Calculations on FeSbSe in #14 ((001) plane strained biaxially by +2.4%) with r2SCAN yield a cell volume per atom of 18.7 Å^3/atom.
With BEEF-vdW, we obtain for MgCuP in #129 an arithmetic mean of the Voigt and Reuss shear moduli of 44.91 GPa, a Young's modulus (Voigt–Reuss–Hill average) of 115.4 GPa, an elastic stiffness constant C11 of 166.4 GPa, an elastic stiffness constant C12 of 24.78 GPa and an elastic stiffness constant C13 of 67.61 GPa.
With r2SCAN, we obtain for NaInTe in #63 a calculated electronic band gap of 0.16 eV.
Calculations on BaCuPS4 in I-4 with TASK yield a m_e* of 1.75 mₑ.
Calculations on Pb2CdSnTe4 in P4/mmm (P4mm order with 57% unlike pairs) with PBEsol yield a cell volume per atom of 31.3 Å^3/atom.
With PBEsol, we obtain for Ba3Tb2O5Cl2 in I4/mmm a unit-cell parameter a of 4.401 Å, a unit cell dimension c of 24.70 Å, a mass density of 6.114 g/cm3, an average nearest-neighbour interatomic distance of 2.478 Å, a minimum first-shell coordination distance d_min of Tb of 2.137 Å and a largest Tb–ligand distance in the first coordination shell of 2.220 Å. Experiment gives it a = 4.432, c = 24.765 Å (single crystal, 200 K, single-crystal X-ray diffraction).
Calculations on Ta2Ga3 in #2 with r2SCAN yield a cell volume per atom of 16.3 Å^3/atom.
With r2SCAN, we obtain for PtTeSe in #31 an electronic density of states near the Fermi level (within about 0.2 eV) of 0.579 states/eV per atom.